Computed values

TiMoCu (No. 216) / MACE-MPA-0 (machine-learned potential) (remark: without LO-TO splitting) / top zone-centre optical mode 161 cm-1
boron nitride (No. 187), under 0.5 GPa pressure / rev-vdW-DF2 (remark: without LO-TO splitting) / top zone-centre optical mode 1347 cm-1 [observed: BN (hexagonal, P63/mmc) at ambient pressure: highest zone-centre phonon = 1370 cm⁻¹ (Lorentz oscillator parameters from literature infrared data)]
Zr<sub>2</sub>WTaSi<sub>4</sub> (No. 6) / SevenNet-0 (machine-learned potential) (remark: without LO-TO splitting) / top zone-centre optical mode 394 cm-1
Sb<sub>2</sub>SeTe<sub>2</sub>, two-dimensional crystal, biaxially strained in plane by +2.4% / LDA (remark: without LO-TO splitting) / top zone-centre optical mode 177 cm-1
LiZn<sub>3</sub>SbO<sub>6</sub> (No. 167) / MACE-MPA-0 (machine-learned potential) (remark: without LO-TO splitting) / top zone-centre optical mode 751 cm-1
Al<sub>5</sub>P<sub>2</sub>As<sub>3</sub> (No. 44) / GFN1-xTB (tight binding) (remark: without LO-TO splitting) / top zone-centre optical mode 413 cm-1
Si2N2O (Cmc21), +1% uniaxial strain along [001] / PBEsol (remark: without LO-TO splitting) / top zone-centre optical mode 1060 cm-1
HfNbTi<sub>2</sub>O<sub>8</sub> (No. 35) / PET-OMat-S (machine-learned potential) (remark: without LO-TO splitting) / top zone-centre optical mode 730 cm-1
lead(II) titanate (No. 38), biaxially strained by +0.75% in the (001) plane / SevenNet-l3i5 (machine-learned potential) (remark: without LO-TO splitting) / top zone-centre optical mode 580 cm-1 [observed: unstrained PbTiO3 (tetragonal perovskite, P4mm): highest zone-centre phonon = 626.8 cm⁻¹ (ceramic, 300 K, unpolarised Raman)]
In<sub>2</sub>SeS (No. 164) / PET-OMAD-S+D3(BJ) (machine-learned potential) (remark: without LO-TO splitting) / top zone-centre optical mode 288 cm-1
zinc tin trioxide (No. 155) / SevenNet-0 (machine-learned potential) (remark: without LO-TO splitting) / top zone-centre optical mode 617 cm-1
magnesium monoxide, ε_[111] = +1%, uniaxial / PBEsol (remark: without LO-TO splitting) / top zone-centre optical mode 387 cm-1 [observed: unstrained MgO (rocksalt, Fm-3m): highest zone-centre phonon = 396 cm⁻¹ (single crystal, 300 K, infrared spectroscopic ellipsometry)]
zinc-blende tantalum(III) nitride / optB88-vdW (remark: without LO-TO splitting) / top zone-centre optical mode 393 cm-1
ScGa<sub>3</sub>N<sub>4</sub> (No. 221), biaxially strained by +1.5% in the (110) plane / SevenNet-l3i5 (machine-learned potential) (remark: without LO-TO splitting) / top zone-centre optical mode 539 cm-1
WNb<sub>2</sub> (No. 164) / PET-OMAD-S (machine-learned potential) (remark: without LO-TO splitting) / top zone-centre optical mode 190 cm-1
Al<sub>2</sub>SeS (No. 187), under 1 GPa pressure / PBE+D3(BJ) (remark: without LO-TO splitting) / top zone-centre optical mode 490 cm-1
Y<sub>4</sub>Bi<sub>3</sub>Sb (No. 221), under +4.5% shear between [110] and [001] / PBE (remark: without LO-TO splitting) / top zone-centre optical mode 151 cm-1
In<sub>2</sub>AlN<sub>2</sub>As (No. 156) / r²SCAN (remark: without LO-TO splitting) / top zone-centre optical mode 629 cm-1
ScGaB2N4 (P-42m) / PET-OMat-S (machine-learned potential) (remark: without LO-TO splitting) / top zone-centre optical mode 860 cm-1
Al<sub>6</sub>Sb<sub>5</sub>Bi (No. 115) / PET-OMAD-S (machine-learned potential) (remark: without LO-TO splitting) / top zone-centre optical mode 339 cm-1
In2GaAsSb2 (P3m1) / PET-OMat-S+D3(BJ) (machine-learned potential) (remark: without LO-TO splitting) / top zone-centre optical mode 209 cm-1
alpha-quartz germanium(IV) oxide, under 3 GPa pressure / PET-OMat-S (machine-learned potential) (remark: without LO-TO splitting) / top zone-centre optical mode 881 cm-1 [observed: GeO2 (P3121) at ambient pressure: highest zone-centre phonon = 960 cm⁻¹ (Raman)]
CoNi4Si10 (R-3m) / MACE-MPA-0 (machine-learned potential) (remark: without LO-TO splitting) / top zone-centre optical mode 345 cm-1
In2GaAl3P6 (Cm) / GFN1-xTB (tight binding) (remark: without LO-TO splitting) / top zone-centre optical mode 385 cm-1
NiFe2 (Fm-3m) / LDA (remark: without LO-TO splitting) / top zone-centre optical mode 278 cm-1
SiWO<sub>5</sub> (No. 107) / PBE (remark: without LO-TO splitting) / top zone-centre optical mode 1062 cm-1
RuCoSi<sub>2</sub> (No. 123) / MACE-MPA-0 (machine-learned potential) (remark: without LO-TO splitting) / top zone-centre optical mode 391 cm-1
WMoSe<sub>4</sub>, two-dimensional crystal, uniaxial strain of -0.75% in the sheet plane, transverse to the shortest primitive vector / PBEsol (remark: without LO-TO splitting) / top zone-centre optical mode 344 cm-1
BaSrF<sub>4</sub> (No. 129), (001)-plane biaxial strain: +1%, cell clamped out of plane / PBEsol (remark: without LO-TO splitting) / top zone-centre optical mode 344 cm-1
MoSeTe, two-dimensional crystal / PBEsol (remark: without LO-TO splitting) / top zone-centre optical mode 327 cm-1
aluminum orthotantalate (No. 65) / PBE (remark: without LO-TO splitting) / top zone-centre optical mode 821 cm-1
NbTiS<sub>4</sub>, two-dimensional crystal / PBE (remark: without LO-TO splitting) / top zone-centre optical mode 376 cm-1